C15 Mn2Zr (Fd-3m, No. 227) (ISPIN = 1) was studied in DFT-PBE, where its mean atomic volume equals 14.3 Å³/atom.
cubic CsPbF3 (Pm-3m) was studied in LAK, where its mean atomic volume equals 22.5 Å³/atom. When it is measured, the volume is 22.12 Å³/atom (diffraction).
ordered Mg0.75Cd0.25O (Cm, No. 8) (P = 2 GPa) was studied in DFT-PBEsol, where its mean atomic volume equals 12.1 Å³/atom.
Within PET-OMat-S (machine-learned potential), ordered In0.6Al0.4As0.4Sb0.6 (R3m, No. 160) (-2% biaxial strain parallel to (0001)) is found to have a mean atomic volume of 30.2 Å³/atom.
Within DFT-PBE, Pb3NP (Pm-3m) is found to have a mean atomic volume of 25.1 Å³/atom.
Within DFT-PBE, β-BiAgSe2 is found to have a mean atomic volume of 25.3 Å³/atom. As measured, it has a volume of 24.77 Å³/atom (diffraction).
R8 Si (R-3) (+1% biaxial strain in the (0001) plane) was studied in RPBE, where its mean atomic volume equals 19.0 Å³/atom. Experimentally, unstrained Si (Fd-3m) has a volume of 20.02 Å³/atom (298 K, diffraction).
ordered HgS0.2Se0.4Te0.4 (Imm2, No. 44) was studied in DFT-PBEsol, where its mean atomic volume equals 30.4 Å³/atom.
Within DFT-PBE, ordered Ge0.75Si0.25 (P-3m1, No. 164) ([0001] axis strained uniaxially by +0.8%) is found to have a mean atomic volume of 23.1 Å³/atom.
Ti2MoHf3N6 (C2/m, No. 12) was studied in PET-OMAD-S (machine-learned potential), where its mean atomic volume equals 10.5 Å³/atom.
Within PET-OMat-S (machine-learned potential), Co2Pd3CrO6 (C2/m, No. 12) (+1.5% biaxial strain parallel to (001)) is found to have a mean atomic volume of 11.2 Å³/atom.
Within Stillinger-Weber (force field), HgZnS2 (P3m1) (at 2 GPa) is found to have a mean atomic volume of 21.8 Å³/atom.
Within PET-OMat-S (machine-learned potential), Ga3As2Sb (F222, No. 22) (Imm2-ordered) is found to have a mean atomic volume of 25.8 Å³/atom.
Se (C2/m, No. 12) was studied in DFT (LDA), where its mean atomic volume equals 21.5 Å³/atom. As measured, Se (P21/c) has a volume of 30.28 Å³/atom (diffraction).
Within CHGNet 0.3.0 (machine-learned potential), In2CuGeO6 (P-6m2, No. 187) (-1.2% biaxial strain parallel to (0001)) is found to have a mean atomic volume of 12.1 Å³/atom.
Within DFT-r2SCAN, ordered MgS0.25Se0.5Te0.25 (P3m1, No. 156) is found to have a mean atomic volume of 27.1 Å³/atom.
Within rVV10, SnSSe (P21/m, No. 11) (+1.6% biaxial strain parallel to (100)) is found to have a mean atomic volume of 25.7 Å³/atom.
Within DFT-r2SCAN, ordered Cd0.5Hg0.5Se (R3m, No. 160) (-3% biaxial strain parallel to (0001)) is found to have a mean atomic volume of 28.3 Å³/atom.
Within RPBE, Ir3Nb (Pm-3m, No. 221) (P = 7.5 GPa) is found to have a mean atomic volume of 14.9 Å³/atom. Experiment gives Ir3Nb (Pm-3m) at ambient pressure a volume of 14.72 Å³/atom (diffraction).
Within PET-OMat-S (machine-learned potential), ordered LiTa0.5Nb0.5O3 (C2/m, No. 12) ([100] axis strained uniaxially by +2.4%) is found to have a mean atomic volume of 13.1 Å³/atom.
Within CHGNet 0.3.0 (machine-learned potential), NbSiC2 (P3m1) (+1.5% uniaxial strain along [1-100]) is found to have a mean atomic volume of 12.3 Å³/atom.
TaW2N3 (P-6m2, No. 187) was studied in SevenNet-l3i5 (machine-learned potential), where its mean atomic volume equals 10.4 Å³/atom.
Within DFT-PBEsol, AlScYN3 (I4mm, No. 107) (P = 6 GPa) is found to have a mean atomic volume of 11.3 Å³/atom.
Within MACE-MPA-0+D3(BJ) (machine-learned potential), tetragonal Ruddlesden-Popper Hf2Sr3O7 (I4/mmm, No. 139) (+0.8% biaxial strain parallel to (001)) is found to have a mean atomic volume of 14.9 Å³/atom.